DFT results

* Mg5Te4Se (P3m1): r²SCAN and r²SCAN+rVV10 ε_inf 4.86, ionic dielectric constant ε_ion 2.41, RI 2.20, double refraction 0.022, reflectance in the transparent region below the gap 0.141, electronic polarizability volume 42.8 Å³ per formula unit
* Sr2MgBiSb (Cmc21): r²SCAN and r²SCAN+rVV10 ε_inf 9.20, ionic dielectric constant ε_ion 6.16, RI 3.03, double refraction 0.069, reflectance in the transparent region below the gap 0.254, electronic polarizability volume 30.0 Å³ per formula unit
* defect chalcopyrite CdGa₂Te₄: r²SCAN and r²SCAN+rVV10 ε_inf 8.70, ionic dielectric constant ε_ion 2.73, RI 2.95, double refraction 0.025, reflectance in the transparent region below the gap 0.244, electronic polarizability volume 38.4 Å³ per formula unit [measured: refractive index 3 (spectroscopic ellipsometry)]
* Ba2AgF8 (Immm): HSE06 hybrid DFT ε_inf 2.87, RI 1.69, double refraction 0.318, reflectance in the transparent region below the gap 0.066, electronic polarizability volume 15.5 Å³ per formula unit
* monoclinic BaIn₂F₈ (C2/m): r2SCAN meta-GGA ε_inf 2.60, ionic dielectric constant ε_ion 6.54, RI 1.61, double refraction 0.025, reflectance in the transparent region below the gap 0.055, electronic polarizability volume 11.8 Å³ per formula unit
* FeCrO4F (C2/c): r²SCAN+U and HSE06 ε_inf 4.14, ionic dielectric constant ε_ion 8.25, RI 2.04, double refraction 0.252, reflectance in the transparent region below the gap 0.116, electronic polarizability volume 11.3 Å³ per formula unit
* monoclinic K₂ZrF₆ (C2/c): HSE06 hybrid DFT ε_inf 2.18, RI 1.48, double refraction 0.028, reflectance in the transparent region below the gap 0.037, electronic polarizability volume 8.72 Å³ per formula unit [measured: refractive index 1.465 (monoclinic, at 589 nm, single value listed for a biaxial crystal)]
* orthorhombic Ca₂CuF₆ (Cmce): r²SCAN and HSE06 ε_inf 2.21, ionic dielectric constant ε_ion 4.63, RI 1.49, double refraction 0.018, reflectance in the transparent region below the gap 0.038, electronic polarizability volume 7.94 Å³ per formula unit
* orthorhombic In₂Te₂S (Imm2): r²SCAN and r²SCAN+rVV10 ε_inf 7.79, ionic dielectric constant ε_ion 4.68, RI 2.79, double refraction 0.215, reflectance in the transparent region below the gap 0.223, electronic polarizability volume 27.1 Å³ per formula unit
* trigonal Ca₂In₂S₅ (P3̄m1): HSE06 hybrid DFT ε_inf 4.87, RI 2.21, double refraction 0.004, reflectance in the transparent region below the gap 0.141, electronic polarizability volume 30.2 Å³ per formula unit
* tetragonal SmCrO₄ (I4₁22): r²SCAN+U and HSE06 ε_inf 4.02, ionic dielectric constant ε_ion 8.30, RI 2.00, double refraction 0.213, reflectance in the transparent region below the gap 0.112, electronic polarizability volume 9.97 Å³ per formula unit
* orthorhombic Au₃NbTe₂Se₂ (Cmm2): HSE06 hybrid DFT ε_inf 8.12, RI 2.85, double refraction 0.083, reflectance in the transparent region below the gap 0.231, electronic polarizability volume 38.2 Å³ per formula unit